DFT results

AlCo (space group P6/mmm, hexagonal); DFT-LDA; density of states within about 0.2 eV of the Fermi level 1.279 states/eV per atom; spin polarisation near the Fermi level -65.39 %; largest spin moment on one atom 0.797 μB
AgCuZn$_{4}$ (space group P4/mmm, tetragonal); MACE-MPA-0 (machine-learned potential) (remark: without LO-TO splitting); top optical phonon 197 cm-1
HfO2 (space group P42/nmc), at 5 GPa; DFT-LDA; volume 10.4 Å³/atom; vs expt.: HfO2 (P21/c) at ambient pressure: volume 11.53 Å³/atom (diffraction)
AgCl$_{12}$Nb$_{2}$ (space group P$\bar{1}$, triclinic); rVV10; shear modulus (Hill average) 9.52 GPa; Young's modulus (Hill average) 24.50 GPa; highest zone-centre vibration of the computed cell 388.7 cm⁻¹; Poisson's ratio (Hill average) 0.286
LiPt$_{2}$Ru (space group P4/mmm, tetragonal); r2SCAN meta-GGA; density 14.54 g/cm³; mean distance to the nearest neighbour 2.697 Å; lattice constant a 2.716 Å; lattice constant c 7.713 Å; mean distance from the Li site to its 12 nearest neighbours 2.740 Å
Bi$_{2}$Cd$_{2}$Mg (space group P$\bar{3}$m1, trigonal); HSE06 hybrid DFT (remark: doubtful: it includes the strain energy of another functional's geometry); energy of formation -0.09 eV/atom
HgSnSeTe (space group P3m1); PET-OMat-S (machine-learned potential); energy of formation -0.17 eV/atom
Ge (space group P4$_{2}$/mnm, tetragonal); r2SCAN meta-GGA; density 4.644 g/cm³; mean distance to the nearest neighbour 2.457 Å; lattice constant a 5.579 Å; lattice constant c 10.01 Å; shortest distance from Ge to another atom 2.457 Å; vs expt.: Ge (diamond, Fd-3m): density 5.32 g/cm³ (298 K)
BrF$_{2}$K (space group P6$_{3}$/mmc, hexagonal); PET-MAD-S 1.6 (machine-learned potential); volume 24.1 Å³/atom
AuGeY$_{2}$ (space group Amm2, orthorhombic); r2SCAN meta-GGA; density 7.820 g/cm³; mean distance to the nearest neighbour 2.914 Å; lattice constant a 4.272 Å; lattice constant b 4.091 Å; lattice constant c 10.87 Å; mean distance from the Au site to its 9 nearest neighbours 3.005 Å
hexagonal La2O3 (space group P-3m1); WC; theoretical smallest direct gap 3.868 eV; vs expt.: La2O3 (C-form, Ia-3): optical gap 5.6 eV (film, onset of strong absorption, UV absorption edge)
Sr2LiSi (space group Amm2), on the lattice of Sr2CuSi; HSE06 hybrid DFT; density of states within about 0.2 eV of the Fermi level 0.579 states/eV per atom; mean Fermi velocity 3.258 10⁵ m/s
CdCu$_{2}$S$_{4}$Si (space group Pc, monoclinic), on the lattice of Cu2ZnSiS4; r2SCAN meta-GGA; theoretical band gap 1.96 eV; vs expt.: unstrained CdCu2S4Si (wurtz-stannite, Pmn21): band gap 2.45 eV (300 K, indirect)
Mo$_{2}$Nb$_{2}$RhTa (space group I4mm, tetragonal); PET-MAD-S 1.6 (machine-learned potential); volume 16.5 Å³/atom
K$_{4}$NiP$_{2}$S$_{8}$ (space group P$\bar{1}$, triclinic); MACE-MPA-0+D3(BJ) (machine-learned potential); volume 24.6 Å³/atom
GaB3N4 (space group Pm); DFT-LDA; volume 7.6 Å³/atom